1. SrMgPd2Ga (I-4m2), neutral Pd vacancy defect (Vac_{Pd}), 25-atom simulation cell: OFR2 density of states within about 0.4 eV of the Fermi level 0.475 states/eV per atom
2. Sr2MgZn, (110) film, about 8 Å thick, with In for the outermost Mg: GGA-PBEsol mean distance to the nearest neighbour 3.324 Å, height between the outermost atoms 5.703 Å, distance from a replaced site to the nearest atom of the rest of the film 3.387 Å
3. PdPtS4 (Fdd2): HSE calculated band gap 0.0 eV
4. SrCuAl2 (R-3m): HSE density of states within about 0.4 eV of the Fermi level 0.464 states/eV per atom
5. LaYO3 (P3m1): r²SCAN lattice constant a 3.801 Å, lattice constant c 5.991 Å
6. Ba2MgSi2O7 (barium magnesium disilicate) (P-42_1m): SevenNet-0 (machine-learned potential) energy of formation -3.0 eV per atom
7. Ru2PtGa3, thin (010)-oriented layer, ≈13-Å-thick layer, film plane {110} in the underlying cubic frame, outermost Ru exchanged for Ir: rMS-RPBEl density of states within about 0.2 eV of the Fermi level 0.254 states/eV per atom
8. Sr2PdAu5Ga2 (P4mm): r²SCAN energy of formation -0.6 eV per atom
9. VPd5 (Cmmm), (100) surface, 3.8 Å film: r²SCAN surface energy 1.7 J/m²
10. Al2B5N5As2 (R3m): r²SCAN density of states within about 0.4 eV of the Fermi level 0.090 states/eV per atom
11. Ti7Rh (100) surface (Immm), slab thickness = 7.7 Å: BEEF-vdW density of states within about 0.2 eV of the Fermi level 1.506 states/eV per atom
12. BP (boron phosphide) (P4_2/mnm): GGA-PBEsol volume 12 Å³ per atom [experiment: BP (F-43m): volume = 11.68 Å³/atom (diffraction)]
13. HfAuAl (P-6m2), (11-20) surface, 8.8 Å film: GGA-PBEsol work function 4.6 eV
14. BaSrIn2P2 (Imma): SCAN+rVV10 density of states within about 0.4 eV of the Fermi level 0.282 states/eV per atom
15. NbRhPtCu (I-4m2): PET-MAD-S 1.6 (machine-learned potential) volume 15 Å³ per atom
16. Ta5Cr (Cmmm), neutral Ta vacancy defect (Vac_{Ta}) (site 1 of 3), Ta-rich environment, 24 atoms per supercell: r²SCAN defect formation energy 4.1 eV
17. PdAl2, (110) film, about 15 Å thick, with Si for the outermost Al: HSE calculated band gap 0.0 eV
18. Pt2NiGe4 (R-3m), neutral Pt vacancy, 28-atom cell: r²SCAN density of states within about 0.4 eV of the Fermi level 0.365 states/eV per atom
19. Nb2FeNiSn2 (I-42d): GGA-PBEsol volume 17 Å³ per atom
20. TiCu2Ga (110) surface (Fm-3m), slab thickness = 8.4 Å: MACE-MPA-0 (machine-learned potential) surface energy 1.5 J/m²
21. ZnIn2SnO6 (R3), Bi substitutional on Sn (Bi_{Sn}), substituted fraction x = 1/7: r²SCAN lattice constant a 5.418 Å, lattice constant c 14.37 Å, mean distance from the doped site to its 6 nearest neighbours 2.220 Å, change in volume per atom 1.007 %
22. LaPd3S4 (Pm-3n), neutral La vacancy defect (Vac_{La}), 32-atom simulation cell, with respect to the elemental phases: optB88-vdW (remark: doubtful: it includes the strain energy of another functional's geometry) defect formation energy 6.6 eV
23. MnFeAl2, thin (110)-oriented layer, thickness: approx. 8 Å: GGA-PBEsol net moment 0.9 μB per atom
24. UFeAs2 (P4/nmm), Co substituting for Fe, 25% Co: GGA-PBEsol (remark: doubtful) density of states within about 0.4 eV of the Fermi level 1.562 states/eV per atom, spin polarisation near the Fermi level -20.44 %, net spin moment of the cell 0.245 μB, largest spin moment on one atom 0.876 μB